rhombohedral Mn2 Ni1 O6 Tl2 (R3̄, no. 148)
functional: derived from a Pourbaix diagram (r²SCAN+rVV10, with tabulated energies of ions and oxides)
maximum aqueous decomposition free energy per manganese atom between 0.6 and 1.5 V at pH 14: 2.20 eV

2H-BaMnO3 (P63/mmc)
functional: derived from a Pourbaix diagram (r²SCAN+rVV10, with tabulated energies of ions and oxides)
maximum aqueous decomposition free energy per manganese atom between 0.6 and 1.5 V at pH 14: 0.65 eV

tetragonal Cd1 Mn2 O4 (I4₁/amd, no. 141)
functional: derived from a Pourbaix diagram (r²SCAN+U, with tabulated energies of ions and oxides)
maximum aqueous decomposition free energy per manganese atom between 0.6 and 1.5 V at pH 14: 1.07 eV

rhombohedral Ca2 Mn3 O8 (R3̄m, no. 166)
functional: derived from a Pourbaix diagram (r²SCAN+rVV10, with tabulated energies of ions and oxides)
maximum aqueous decomposition free energy per manganese atom between 0.6 and 1.5 V at pH 14: 0.69 eV